DFT results

Task: estimate the GGA-PBE result for tetragonal ScGaN$_{2}$ (#123).
Answer: volume 10.8 Å³/atom

Q: What does GGA-PBEsol give for orthorhombic MnFe$_{2}$Co (#47) (-1.5% axial strain in the [100] direction)?
A: The volume is 10.9 Å³/atom.

Task: estimate the MACE-MPA-0 (machine-learned potential) result for rhombohedral YAlO$_{3}$ (#155) (under biaxial strain of -2% in the (0001) plane).
Answer: volume 11.5 Å³/atom
When unstrained YAlO3 (P63/mmc) is measured, the volume is 12.34 Å³/atom (diffraction).

Task: estimate the PBE+D3(BJ) result for VW2MoS8 (P3m1) (at 1.5 GPa).
Answer: volume 16.7 Å³/atom

Task: estimate the vdW-DF-cx result for tetragonal Pt$_{5}$InPb (#123).
Answer: volume 18.2 Å³/atom

Task: estimate the PBE+D3(BJ) result for rhombohedral BiSbTe$_{3}$ (#160).
Answer: volume 32.3 Å³/atom

Task: estimate the PET-OMat-S (machine-learned potential) result for AlP (P63/mmc).
Answer: volume 19.9 Å³/atom

Task: estimate the GGA-PBEsol result for Li7NbO6 (R3).
Answer: volume 9.2 Å³/atom

Q: What does GGA-PBEsol give for tetragonal SnSi$_{3}$ (#115) (under biaxial strain of -1% in the (110) plane)?
A: The volume is 23.0 Å³/atom.

Q: What does WC give for trigonal SiGe (#156)?
A: The volume is 21.4 Å³/atom.

Q: What does SevenNet-0 (machine-learned potential) give for hexagonal ScNi$_{5}$ (#191) (under biaxial strain of +2.4% in the (10$\bar{1}$0) plane)?
A: The volume is 13.1 Å³/atom.
In the lab, unstrained ScNi5 (P6/mmm) shows a volume of 12.34 Å³/atom (diffraction).

Task: estimate the DFT-LDA result for orthorhombic WMo$_{3}$N$_{2}$ (#44).
Answer: volume 11.7 Å³/atom

Task: estimate the GGA-PBE result for Nb5N6 (P63/mcm) (-1% biaxial strain in the (10-10) plane).
Answer: volume 11.0 Å³/atom
As measured, unstrained Nb5N6 (P63/mcm) has a volume of 11.02 Å³/atom (diffraction).

Task: estimate the PET-OMAD-S (machine-learned potential) result for trigonal Mg$_{2}$Cd$_{4}$Se$_{3}$Te$_{3}$ (#156) (at p = 6 GPa).
Answer: volume 27.5 Å³/atom

Task: estimate the GGA-PBEsol result for cubic HfO2 (Fm-3m).
Answer: volume 10.7 Å³/atom
Experiment gives HfO2 (Fm-3m) a volume of 11.15 Å³/atom (diffraction).

Q: What does WC give for trigonal WMoN$_{2}$ (#164) (under biaxial strain of +1.6% in the (10$\bar{1}$0) plane)?
A: The volume is 10.2 Å³/atom.

Task: estimate the PET-OMAD-S (machine-learned potential) result for PdTl2Si2 (P-3m1).
Answer: volume 21.4 Å³/atom

Task: estimate the PET-OMat-S (machine-learned potential) result for monoclinic Cd$_{4}$ZnHgTe$_{6}$ (#6) (+0.75% axial strain in the [010] direction).
Answer: volume 35.3 Å³/atom

Q: What does MACE-MPA-0 (machine-learned potential) give for tetragonal WCrO$_{6}$ (#123) (under biaxial strain of -3% in the (001) plane)?
A: The volume is 12.9 Å³/atom.

Q: What does GGA-PBE give for tetragonal HfSn$_{3}$O$_{8}$ (#115) (at p = 16 GPa)?
A: The volume is 10.8 Å³/atom.

Q: What does PBE+rVV10L give for tetragonal KScHf$_{2}$O$_{6}$ (#123)?
A: The volume is 13.3 Å³/atom.

Q: What does PET-OMat-S (machine-learned potential) give for PdCo (P-3m1)?
A: The volume is 13.3 Å³/atom.

Task: estimate the PBE+D3(BJ) result for orthorhombic NbW$_{3}$Se$_{8}$ (#25).
Answer: volume 20.1 Å³/atom

Task: estimate the r²SCAN result for cubic Cu$_{3}$Sb$_{2}$P$_{4}$ (#215).
Answer: volume 21.1 Å³/atom

Task: estimate the RPBE result for cubic perovskite KMgF$_{3}$.
Answer: volume 14.2 Å³/atom
In experiments on KMgF3 (Pm-3m), the volume is 12.70 Å³/atom (diffraction).

Q: What does Stillinger-Weber (force field) give for trigonal Cd$_{2}$Zn$_{2}$S$_{3}$Se (#156)?
A: The volume is 22.9 Å³/atom.

Task: estimate the MACE-MPA-0 (machine-learned potential) result for hexagonal LuAuGe (#186).
Answer: volume 20.2 Å³/atom
When LuAuGe (P63mc) is measured, the volume is 19.68 Å³/atom (diffraction).

Task: estimate the PW91 result for PbSrSn2O6 (Fm-3m).
Answer: volume 13.9 Å³/atom

Q: What does EAM (force field) give for MoW2 (Fmmm)?
A: The volume is 15.8 Å³/atom.

Q: What does GGA-PBE give for rhombohedral AlGaO$_{3}$ (#161)?
A: The volume is 9.5 Å³/atom.

Q: What does BKS (force field) give for quartz (SiO$_{2}$) (#154)?
A: The volume is 12.7 Å³/atom.
When SiO2 (P3221) is measured, the volume is 12.55 Å³/atom (diffraction).

Q: What does MACE-MPA-0 (machine-learned potential) give for CsCl-type GaRu?
A: The volume is 14.0 Å³/atom.
When GaRu (Pm-3m) is measured, the volume is 13.64 Å³/atom (diffraction).